DFT results

At the r2SCAN+rVV10 level, Ge2SbS2I3 [Cmcm, #63] (remark: doubtful: it includes the strain energy of another functional's geometry) shows a formation energy of -0.41 eV/atom.
According to PBE, ZrSiC2 [R3m] (remark: doubtful: it includes the strain energy of another functional's geometry) has a formation energy of 0.00 eV/atom.
At the rev-vdW-DF2 level, TaW2ZrS8 [Pmm2, #25] (remark: doubtful: it includes the strain energy of another functional's geometry) shows a formation energy of -1.15 eV/atom.
According to vdW-DF-C09, cubic ZrO2 [Fm-3m, #225] has a formation energy of -3.73 eV/atom. As measured, ZrO2 (phase not stated) has a formation enthalpy of -1098 kJ/mol (298.15 K).
At the LDA level, LiBr [Pm-3m, #221] shows a formation energy of -1.55 eV/atom. In the lab, LiBr (NaCl type, Fm-3m) shows a formation enthalpy of -83.9 kcal/mol (298 K).
According to PET-MAD-S 1.6 (machine-learned potential), YScAlN3 [C2/c] has a formation energy of -1.69 eV/atom.
At the PET-MAD-S 1.6 (machine-learned potential) level, Na2LiS3 [Amm2, #38] shows a formation energy of -1.03 eV/atom.
According to PET-OMat-S (machine-learned potential), FeMn2Pt [Pmmm, #47] (remark: not the ground state) has a formation energy of -0.09 eV/atom.
According to MACE-MPA-0+D3(BJ) (machine-learned potential), InGa2AlO6 [R3, #146] (R3 chemical order, 23% hetero-pairs) has a formation energy of -2.27 eV/atom.
At the PBE level, a 2D sheet of Hg2Ga2SSe3 shows a formation energy of -0.16 eV/atom.
According to r2SCAN, Si2GeP4 [P2_1/m, #11] has a formation energy of 0.13 eV/atom.
At the LDA level, YMgGe [Cmcm] shows a formation energy of -0.60 eV/atom.
At the PET-OMat-S (machine-learned potential) level, Hg2ZnTe3 [C2, #5] shows a formation energy of -0.19 eV/atom.
At the PET-OMat-S (machine-learned potential) level, Fe5Ni3Pt2 [R-3m, #166] shows a formation energy of 0.03 eV/atom.
According to PBE, HfSiO4 [I-4m2, #119] has a formation energy of -2.93 eV/atom. Experimentally, HfSiO4 (I41/amd) has a formation enthalpy of -2050 kJ/mol (powder, 298 K, drop solution calorimetry).
According to r2SCAN, Na2BiAsSnS6 [P3, #143] has a formation energy of -0.66 eV/atom.
At the MACE-MPA-0 (machine-learned potential) level, HfTiN [Cmmm] shows a formation energy of -1.32 eV/atom.
According to MS2, K2FCl [P4/mmm, #123] (remark: doubtful: it includes the strain energy of another functional's geometry) has a formation energy of -2.27 eV/atom.
At the PBE+D3(BJ) level, 4H-ZnS [P6_3mc, #186] (remark: doubtful: it includes the strain energy of another functional's geometry) shows a formation energy of -0.87 eV/atom. When ZnS (F-43m) is measured, the formation enthalpy is -206.1 kJ/mol, or -1.068 eV/atom.
At the MACE-MPA-0 (machine-learned potential) level, K2NbCl3Br3 [R3m] shows a formation energy of -1.59 eV/atom.
At the r2SCAN level, In2GaAlO6 [P-6m2] (remark: doubtful: it includes the strain energy of another functional's geometry) shows a formation energy of -2.23 eV/atom.
According to MACE-MPA-0+D3(BJ) (machine-learned potential), Ba2SrZr3O9 [Cmmm, #65] has a formation energy of -3.45 eV/atom.
According to MACE-MPA-0 (machine-learned potential), Na2PbTiO4 [I-4m2, #119] has a formation energy of -1.97 eV/atom.
At the LDA level, Pb3ZrTi2O9 [P4mm, #99] (remark: doubtful: it includes the strain energy of another functional's geometry) shows a formation energy of -2.67 eV/atom.
At the PET-OMat-S (machine-learned potential) level, InGaAsSb [P3m1, #156] shows a formation energy of -0.19 eV/atom.
At the MACE-MPA-0 (machine-learned potential) level, AlBN2 [P3m1, #156] (remark: doubtful: it includes the strain energy of another functional's geometry) shows a formation energy of -0.44 eV/atom.
At the PBEsol level, Ba2MnFeO6 [P4/mmm] shows a formation energy of -2.11 eV/atom.
According to MACE-MPA-0 (machine-learned potential), Pb2SnZr3O9 [P-3m1, #164] has a formation energy of -2.51 eV/atom.
At the PBEsol level, AgTlSe2 [R-3m, #166] shows a formation energy of -0.15 eV/atom.
According to PBE, W6Co4Ni2C [Fd-3m, #227] has a formation energy of -0.06 eV/atom.
According to r2SCAN, Nb2Mo2GeSi7 [P4mm, #99] has a formation energy of -0.40 eV/atom.
At the r2SCAN level, Pb2TiMoO6 [P4/mmm, #123] (remark: doubtful: it includes the strain energy of another functional's geometry) shows a formation energy of -2.18 eV/atom.